Calculated properties

Within PBE, Ga_Sc⁰ (site 2 of 2) in scandium indium gallium oxide Sc2InGaO6 (Cm) (30-atom cell, μi = μi(pure element)) is found to have a formation energy E_f of 4.20 eV. the tantalum niobium chromium nitride Ta2NbCr3N6 (P31m) was studied in PET-OMat-S (machine-learned potential), where its ΔEf equals -0.65 eV per atom. Within LDA, the (100) surface of PtCu (C2/m) (14.6 Å film) (remark: doubtful: it includes the strain energy of another functional's geometry) is found to have a surface energy of 2.69 J m-2. Nb2CN(0 1 0) (Pmmn) (slab thickness = 6.6 Å) was studied in PBE, where its work function φ equals 3.32 eV. The (110) surface of Cs2PdF6 (Fm-3m) (6.3 Å film) was studied in PET-OMat-S (machine-learned potential), where its surface energy equals 0.13 J m-2. Within PBE, the palladium platinum germanide Pd5PtGe3 (Amm2) is found to have a calculated Eg of 0.00 eV. Cl_O in barium tungsten oxide (C2/c) (site fraction 1/16) was studied in r2SCAN, where its lattice parameter a equals 8.062 Å, its cell length b equals 12.79 Å, its unit cell dimension c equals 5.771 Å, its average distance from the impurity site to its closest neighbour equals 2.421 Å and its per-atom volume change ΔV/V0 equals 3.252 %. Within PBE, elemental tin (P63/mmc) (remark: doubtful) is found to have an electronic DOS in a window of about ±0.2 eV centered on the Fermi energy of 0.052 states/eV per atom. Within SCAN, Ti7CrCN3 (C2) is found to have an electronic DOS in a window of about ±0.4 eV centered on the Fermi energy of 0.505 states/eV per atom. Within PBE+D3(BJ), Sb_Sn (site 3 of 3) in hafnium tin sulfide HfSn3S8 (Cm) (site fraction 1/6) (remark: doubtful: it relaxed to a cell whose proportions differ from the given one's by over 8%) is found to have a substitution energy of 0.93 eV. Within r2SCAN, a (10-10)-oriented surface of scandium copper silicide ScCuSi (P-62m) (slab thickness = 21.9 Å) is found to have an electronic DOS in a window of about ±0.2 eV centered on the Fermi energy of 0.224 states/eV per atom. V_Ta⁰ (11-fold site) in tantalum germanide Ta5Ge3 (Fmmm) (32-atom host supercell, Ta-rich regime) was studied in PBEsol, where its formation energy E_f equals 2.37 eV. A sheet of rhombohedral CrCl3 (R-3) (2 layers) was studied in PBE+D2, where its total magnetic moment per atom equals 0.75 μ_B/atom. Within PBEsol, Si_i⁰ in GeSi4 (C2) (30-atom host supercell, Ge-rich regime) is found to have a formation energy E_f of 3.36 eV. Within PBEsol, Sb_Pb (next to 6 Mg and 6 Pb) in intermetallic MgPb2 (P-6m2) (site fraction 1/16) is found to have a substitution energy of -0.02 eV. Within CHGNet 0.3.0 (machine-learned potential), the zirconium titanium nitride ZrTi4N5 (I4/m) is found to have an average volume per atom of 10.2 Å3/atom. Within HSE06, alpha-cristobalite silicon dioxide is found to have a calculated direct gap Eg,dir of 7.248 eV. In the lab, SiO2 (P42/mnm) shows an optical gap of 8.75 eV (single crystal, 290 K, optical absorption threshold). Br_Se (next to 3 Bi) in a sheet of Bi3SbSe3Te3 (site fraction 1/6) was studied in r2SCAN, where its calculated largest eigenvalue gap in the neighborhood of the Fermi level equals 0.887 eV and its calculated gap between the highest occupied and lowest unoccupied levels equals 0.000 eV. rhombohedral lanthanum aluminum oxide (R-3c) was studied in PBE, where its ΔEf equals -3.27 eV per atom. When LaAlO3 (R-3c) is measured, the formation enthalpy is -1801.6 kJ/mol (perovskite, 298 K). Within PBEsol+D3(BJ), BiSbSe2Te (R3m) is found to have a calculated Eg of 0.35 eV. Experiment gives BiSbSe2Te (phase not stated) a band gap of 0.3 eV (single crystal, approximate, bulk gap of topological insulator). Within PBEsol, Te substituting for Cl (site 2 of 2) in Ca6As2Cl3Br3 (P-4m2) (1 in 6) (remark: doubtful) is found to have a total spin moment per cell of 0.408 μ_B and a maximum local spin moment of 0.077 μ_B. HfZrSe2Te2 (Pm) was studied in PBE (remark: doubtful: it includes the strain energy of another functional's geometry), where its ΔEf equals -1.08 eV per atom. A sheet of WSeTe was studied in PBEsol, where its calculated largest eigenvalue gap in the neighborhood of the Fermi level equals 1.418 eV and its calculated gap between the highest occupied and lowest unoccupied levels equals 1.418 eV. Within r2SCAN, Sn2SeTe(11-20) (R-3m) (slab thickness = 8.7 Å) is found to have an ionization potential of 4.63 eV. SnGe2SeTe2(11-20) (P3m1) (slab thickness = 8.4 Å) was studied in PBE, where its calculated Eg equals 0.72 eV. Within PET-OMAD-S+D3(BJ) (machine-learned potential), the indium aluminum arsenide In2Al3As5 (Imm2) is found to have a lowest ω_opt(Γ) (< 0 if imaginary) of 44.21 cm^-1. A sheet of lead monoxide (P4/nmm) (4 layers thick) was studied in HSE06, where its E_vac − E_CBM equals 2.43 eV. The (100) surface of TaNbAsP (Imm2) (10.2 Å film) was studied in PBE, where its mean NN distance equals 2.507 Å, its height difference between the highest and lowest nuclei in the film equals 8.835 Å and its closest atom–atom distance equals 2.375 Å. Within PBE0, Ge2BiSbTe5 (Cm) (remark: doubtful: it includes the strain energy of another functional's geometry) is found to have an E_mix (ref. Ge2Sb2Te5 and Ge2Bi2Te5, both Cm) of -3.202 meV per atom. intermetallic MnCo(11-20) (P-6m2) (slab thickness = 8.5 Å) was studied in PET-OMat-S (machine-learned potential), where its surface energy equals 2.77 J m-2. LiSbS2 (P21/m) was studied in r2SCAN, where its average volume per atom equals 22.0 Å3/atom. Within r2SCAN, Nb substituting for V in Ta2V3Mn (R-3m) (1 in 12) (remark: doubtful: it includes the strain energy of another functional's geometry) is found to have a substitution energy of 0.80 eV.